Simulation summary

| crystal | space group | observed | method | electron-phonon mass enhancement parameter λ |
|---|---|---|---|---|
| Pb3Zr5S | P63/mcm | - | linear response in r²SCAN | 0.32 |
| RhCaSi2 | Cmcm | - | linear response in PBEsol | 0.79 |
| AgPt7 | Fm-3m | - | linear response in PBEsol | 0.40 |
| LaTe3 | Cmcm | - | linear response in PBEsol | 0.56 |
| SnIrLi2 | F-43m | - | linear response in PBEsol | 0.35 |
| InPb2Te3 | P-3m1 | - | linear response in PBEsol | 0.98 |
| CdIr4Y | F-43m | - | linear response in PBEsol | 2.40 |
| TaBaO3 | Pm-3m | - | linear response in PBEsol | 0.20 |
| L12 Tl3Yb | - | - | linear response in PBEsol | 0.45 |
| Hf3Zr3ReBi2 | P-62m | - | linear response in PBEsol | 1.82 |
| Ga2SrSi | Cmcm | - | linear response in PBEsol | 0.40 |
| AlCdZr3 | Cmmm | - | linear response in PBEsol | 0.55 |
| Nb6Zr | I4/mmm | Nb6Zr (alloy, Im-3m): electron–phonon coupling constant 0.92 (by McMillan's formula, McMillan formula from Tc and the Debye temperature) | linear response in PBEsol | 1.72 |
| BaLa3Bi4 | Pm-3m | - | linear response in PBEsol | 0.29 |
| BiPtBaAs | Cmcm | - | linear response in PBEsol | 0.56 |
| CdSr | Pm-3m | - | linear response in PBEsol | 0.35 |
| PtPdMg2Ba | I4mm | - | linear response in PBEsol | 0.21 |
| LaRh3B2 | P6/mmm | electron–phonon coupling constant 0.43 (hexagonal kagome-layered structure, by McMillan's formula, heat capacity with McMillan formula) | linear response in PBEsol | 0.74 |
| Heusler ScPd2In | Fm-3m | - | linear response in PBEsol | 0.47 |
| Ti3C2N | P63/mmc | - | linear response in PBEsol | 0.38 |
| Rh3YH | Pm-3m | - | linear response in r²SCAN | 0.53 |
| PbTlSe2 | P4/mmm | - | linear response in PBEsol | 1.40 |
| Ir2NaSi2 | I4/mmm | - | linear response in PBEsol | 0.44 |
| MgRa | Pm-3m | - | linear response in PBEsol | 0.32 |
| Sn2Ru | Fm-3m | - | linear response in PBEsol | 1.19 |
| Pt3CoTl2Se6 | P-3m1 | - | linear response in r²SCAN | 0.36 |
| Rh2RuH8 | P4/mmm | - | linear response in r²SCAN | 0.11 |
| Rh3H8 | Pm-3m | - | linear response in PBEsol | 0.72 |
| PdBa | P63/mmc | - | linear response in PBEsol | 0.12 |
| Zr2Rh | I4/mcm | - | linear response in PBEsol | 1.62 |
| ZrTcSi | P-62m | - | linear response in PBEsol | 0.20 |
| Rh3Tc2Li | P-6m2 | - | linear response in PBEsol | 0.60 |